First-principles data

crystal  space group  system  method  result  experiment
NbZnB4  Immm  -  DFT-r2SCAN  enthalpy of formation -0.21 eV per atom  -
Ti2H  Pn-3m  -  DFT-r2SCAN  intrinsic resistivity at 300 K 40.2 micro-ohm cm  -
CaCu2Zn3  P6/mmm  wavelength: 555, thickness: 10  DFT-PBEsol  CIELAB b* 29; chroma in the L*a*b* color space 29; solar absorption efficiency of a flat surface 23 %; luminous transmittance in daylight (10 nm film) 48 %; width of the spectral range with hyperbolic behavior 0.00 eV; polarised reflectance contrast ΔR at 555 nm 9 points  -
Cs2CaSiTe4  I-42m  -  r²SCAN+rVV10  computed electronic band gap 1.99 eV  -
Zn2PI  I-42d  -  r²SCAN, of the electrons alone, at long wavelengths  refractive index anisotropy (Δn) 0.027; RI 2.558  -
CIPS (copper indium thiophosphate)  Cc  -  r²SCAN+rVV10  frequency of the lowest-lying optic mode at the zone centre 27 cm⁻¹; ω_max(Γ) with LO–TO splitting 598 cm⁻¹; average frequency ω_avg of the polar lattice vibrations 111 cm⁻¹  -
antiperovskite Mn3ZnN  Pm-3m  -  DFT-r2SCAN  V/N 12.3 Å3/atom  volume = 11.88 Å³/atom (diffraction)
gallium(II) selenide (GaSe)  P-3m1  -  r²SCAN+rVV10 with independent particles and HSE06's gap, where absorption reaches 1 per μm  optical absorption edge taken at α = 1 μm⁻¹ 1.93 eV  -
Ca2GaSiI  R3m  -  r²SCAN+rVV10  V/N 25.9 Å3/atom  -
Zr2Nb3Al  P63/mmc  -  DFT-PBEsol  crystal density 7.09 g/cm3; D(EF) 1.43 per eV per atom  -
caesium aluminate (CsAlO2)  Fd-3m  -  DFT-r2SCAN  high-frequency dielectric constant ε∞ 3.08; frequency of the lowest-lying optic mode at the zone centre 74 cm⁻¹; ω_max(Γ) with LO–TO splitting 920 cm⁻¹  -
GeAsSe  Pnna  -  r²SCAN+rVV10  frequency of the lowest-lying optic mode at the zone centre 26 cm⁻¹; ω_max(Γ) with LO–TO splitting 323 cm⁻¹  -
RhO(OH)  Pmn21  -  DFT-r2SCAN  ε(0) 12.5  -
Heusler Pd2ZrAl  -  -  r²SCAN, from the optical spectrum  conduction-electron plasma energy 4.64 eV  -
CaMg2GaN3  R3m  -  DFT-r2SCAN  highest electromechanical coupling k² of a plate in the thickness-longitudinal mode 5.0 %; maximum longitudinal piezoelectric charge constant 6.9 pC/N; maximum longitudinal piezoelectric stress coefficient 1.08 C/m2; largest longitudinal piezoelectric voltage constant (g33,max) 60.5 mV m/N; hydrostatic charge constant (dh) 5.5 pC/N; maximum shear piezoelectric coefficient over all crystal orientations 12.2 pC/N  -
Na7Sn2I11  C2/m  -  DFT-r2SCAN  magnetization M 0.00 μ_B/atom  -